Calculated properties

* Sn3Ge3N8 (space group P-6), +2% uniaxial strain along [1-100]: GGA-PBEsol calculated smallest valence-to-conduction band gap at the same k-point 0.688 eV
* wurtzite CdTe (space group P63mc): GGA-PBEsol K0 42 GPa; vs experimental value: CdTe (zincblende, F-43m): bulk modulus = 42 GPa
* Co3S4 (space group Fd-3m), +1.5% uniaxial strain along [001], other dimensions held: GGA-PBEsol density of states N(E) averaged over approximately EF ± 0.4 eV 0.615 states/eV per atom, strain energy 2.040 meV atom⁻¹, uniaxial normal stress (compression negative) 3.448 GPa
* B2 NiGa: GGA-PBE mean atomic volume 12.5 Å³/atom; vs experimental value: volume = 12.02 Å³/atom (diffraction)
* trigonal CoNiIn (space group P3m1): GGA-PBEsol mean atomic volume 13.3 Å³/atom
* BiSbSe2Te, free-standing 2D crystal: GGA-PBE electron band mass 0.11 m₀
* trigonal In2Sc5AlN8 (space group P3m1), same cell size and shape as In2Ga5AlN8: GGA-PBE average nearest-neighbour interatomic distance 1.992 Å, mean distance d_avg of the 4 nearest atoms from the Sc site 2.016 Å
* monoclinic Sc3In2Al3N8 (space group Cm): DFT-LDA (remark: doubtful: it includes the strain energy of another functional's geometry) formation energy from the elements -1.38 eV atom⁻¹
* CaZn2Cu3 (space group Cmmm), -3% uniaxial strain along [100]: r²SCAN longest center-to-vertex distance in the Ca coordination polyhedron 3.287 Å, mean transverse strain ε_trans 0.884 %
* rhombohedral InAlAsSb (space group R3m), applied [0001]–[11-20] shear of +6.75%: GGA-PBEsol (remark: doubtful) density of states N(E) averaged over approximately EF ± 0.2 eV 0.045 states/eV per atom
* SiSn (space group Fmmm), -1.2% biaxial strain in the (010) plane: GFN1-xTB (tight binding) (remark: doubtful: it relaxed to a cell whose proportions differ from the given one's by over 8%) mean atomic volume 27.5 Å³/atom
* monoclinic TaNb3P4 (space group Cc), Cc-type order, 50% pairs of dissimilar atoms: PBE+rVV10L (remark: doubtful: it includes the strain energy of another functional's geometry) energy per atom referenced to the C2 atomic arrangement 0.137 meV atom⁻¹
* cubic zirconium mononitride (space group Fm-3m), pressurized to 9 GPa: GGA-PBEsol a 4.504 Å, theoretical density 7.649 g/cm³, average nearest-neighbour interatomic distance 2.252 Å, mean distance d_avg of the 6 nearest atoms from the Zr site 2.252 Å; vs experimental value: ZrN (NaCl type, Fm-3m) at ambient pressure: a = 4.567 Å; ZrN (cubic, Fm-3m) at ambient pressure: density = 7.35 g/cm³ (theoretical density)
* monoclinic Cd4SSeTe2 (space group Pm): PBE+D3 electron band mass 0.05 m₀
* orthorhombic Ti3Mn3InBi (space group Amm2): DFT-LDA density of states N(E) averaged over approximately EF ± 0.2 eV 0.934 states/eV per atom, degree of spin polarisation around EF -3.16 %, maximum site-projected spin moment 1.918 μ_B
* Mg2Cd2Te3Se (space group C2), -1.5% biaxial strain in the (001) plane: HSE06@PBE calculated E_gap 2.19 eV
* rhombohedral Cd2Sn2C3 (space group R3m): SevenNet-l3i5 (machine-learned potential) mean atomic volume 17.0 Å³/atom
* orthorhombic SnGeSi (space group Imm2): SCAN (remark: doubtful: it includes the strain energy of another functional's geometry) formation energy from the elements 0.12 eV atom⁻¹
* tetragonal LiMgBi (space group P4/nmm): GGA-PBEsol formation energy from the elements -0.40 eV atom⁻¹
* hexagonal W3Mo5N8 (space group P-6m2): r²SCAN mean atomic volume 10.1 Å³/atom
* orthorhombic VCoSi (space group Pnma): GGA-PBEsol formation energy from the elements -0.65 eV atom⁻¹
* cubic PdCd3 (space group Pm-3m), +3% [001] uniaxial strain: GGA-PBEsol theoretical density 10.18 g/cm³, average nearest-neighbour interatomic distance 2.905 Å, d_min(Pd–first shell) 2.905 Å, longest center-to-vertex distance in the Pd coordination polyhedron 2.969 Å, mean transverse strain ε_trans -1.252 %
* trigonal carborundum (space group P3m1): rVV10 a 2.818 Å, lattice constant c 10.18 Å, theoretical density 2.852 g/cm³, average nearest-neighbour interatomic distance 1.804 Å; vs experimental value: SiC (phase not stated): density = 3.2 g/cm³ (fiber)
* monoclinic GeSi5N8 (space group Pm), -1% [010] uniaxial strain: r²SCAN longest center-to-vertex distance in the N coordination polyhedron 1.829 Å, mean transverse strain ε_trans 0.172 %
* Zn2SnGeO6 (space group R3), +1.5% biaxial strain in the (10-10) plane: GGA-PBE strain energy 4.375 meV atom⁻¹, mean in-plane stress σ∥ (positive = tensile) 4.463 GPa
* tetragonal Li4NbO4 (space group I4/m), ε_biax = +2% in the (001) plane: GGA-PBEsol perpendicular strain ε⊥ along the (001) normal -1.552 %
* trigonal CdMn2SiO6 (space group P-3m1): MACE-MPA-0 (machine-learned potential) (remark: not the ground state) mean atomic volume 11.3 Å³/atom
* trigonal Ga2TeSe (space group P3m1), pressurized to 6 GPa: r²SCAN+D3(BJ) volumetric strain -12.69 %
* rhombohedral ZrRuSiN (space group R3m): DFT-LDA (remark: without LO-TO splitting) highest Γ-point phonon frequency 451 cm-1
* cubic Pd3Li (space group Pm-3m), same cell size and shape as Pd3Sn: GGA-PBE density of states N(E) averaged over approximately EF ± 0.2 eV 1.165 states/eV per atom, average Fermi velocity 2.748 10⁵ m/s, Voigt–Reuss–Hill shear modulus 24.20 GPa, E_VRH 63.98 GPa, elastic stiffness constant C11 77.77 GPa, elastic stiffness constant C12 50.95 GPa
* cubic magnesium metal (space group Im-3m): rev-vdW-DF2 mean atomic volume 23.5 Å³/atom; vs experimental value: Mg (P63/mmc): volume = 23.24 Å³/atom (diffraction)
* Y5Ni2Bi (space group I4/mcm): GGA-PBEsol a 7.599 Å, lattice constant c 13.34 Å, theoretical density 6.647 g/cm³, average nearest-neighbour interatomic distance 2.897 Å